Calculated properties

At the r2SCAN level, Cs3KTe2 (Cmcm, orthorhombic) shows a ρ of 3.48 g/cc, a ΔE vs. competing phases of 78 meV/atom and an E_coh per atom of 2.42 eV atom⁻¹.

At the rev-vdW-DF2 level, FeOCl-type INZr shows a volume per atom of 24.3 Å3/atom.

At the r2SCAN+D4, averaged at 300 K level, BiBr3 (Pnnm, orthorhombic) shows an avg. m_h* of 1.31 m0.

According to r2SCAN+rVV10, TaSe3 (P21/m) has a maximum Drude plasma frequency of 1.56 eV and a plasma frequency anisotropy ω_p,max/ω_p,mid of 2.0.

At the r2SCAN level, O5SeTi (Pnma, orthorhombic) shows a net magnetic moment μ of 0.00 Bohr magnetons per atom.

According to r2SCAN, BKNa2O3 (Pmmn, orthorhombic) has a ρ of 2.58 g/cc, a ΔE vs. competing phases of -20 meV/atom and an E_coh per atom of 4.68 eV atom⁻¹.

At the PBEsol level, Cu4Ge4Y3 (Immm, orthorhombic) (wavelength: 300, thickness: 10) shows a chroma of 3, a solar absorption efficiency of a flat surface of 49 %, a visible light transmission (VLT) at 10 nm film thickness of 25 %, a hyperbolic bandwidth of 0.00 eV and a ΔR between polarizations at 300 nm of 12 points.

According to HSE06, Ra2BiNbO6 (I4/m) has a calculated band gap of 3.37 eV.

At the HSE06 level, KGeBrF2 (P21/m) shows a calculated band gap of 4.55 eV.

According to HSE06, B2C2Ca (I4/mcm, tetragonal) has a net magnetic moment μ of 0.00 Bohr magnetons per atom.

According to r2SCAN, averaged at 300 K, lenaite (AgFeS2) has an avg. m_h* of 1.09 m0.

According to r2SCAN+rVV10, Ag2CrO4 (Pnma, orthorhombic) has a formation enthalpy of -1.19 eV atom⁻¹. When it is measured, the formation enthalpy is -732 kJ/mol, or -1.08 eV/atom (298 K).

At the HSE06 level, F2I2O6Sn (P2_1, monoclinic) shows a calculated band gap of 4.98 eV. Measurements on F2I2O6Sn (P21) find a band gap of 4.08 eV.

According to r2SCAN, beta-Al2TiO5 (Cmcm) has a net magnetic moment μ of 0.00 Bohr magnetons per atom.

At the r2SCAN level, Cd4AsSe2Cl (Pmn21) shows an average electron effective mass of 0.13 m0.

At the r2SCAN+rVV10 level, BeBrSc (P-3m1, trigonal) shows a formation enthalpy of -0.96 eV atom⁻¹.

At the r2SCAN+rVV10 with independent particles and HSE06's gap level, Cl6In2Te (Fm-3m, cubic) (gap: HSE06, wavelength: 589, thickness: 500) shows an independent-particle electronic dielectric constant of 5.16.

According to r2SCAN, FH2Li3 (P-3m1, trigonal) has an ion-clamped dielectric constant (r²SCAN) of 2.97.

According to r2SCAN+rVV10, Cs2AgAlAs2 (Ibam) has a net magnetic moment μ of 0.00 Bohr magnetons per atom.

At the HSE06 level, O2Ta (P2_1/c, monoclinic) shows a calculated band gap of 0.94 eV. Measurements on O2Ta (P42/mnm) find a band gap of 0.3 eV (film, spectroscopic ellipsometry).

At the r2SCAN, of the electrons alone, at long wavelengths level, La2MgZrO6 (P21/c) shows a refraction index of 2.113 and a Δn of 0.044.

According to r2SCAN, LiNbN2 (Pnma) has a volume per atom of 11.8 Å3/atom.

At the r2SCAN level, Na2O4Te (Cmmm, orthorhombic) (remark: without LO-TO splitting) shows a top zone-centre optical mode of 742 cm^-1.

At the PBEsol level, BaAgO2 (P4/mmm) shows a formation enthalpy of -1.51 eV atom⁻¹.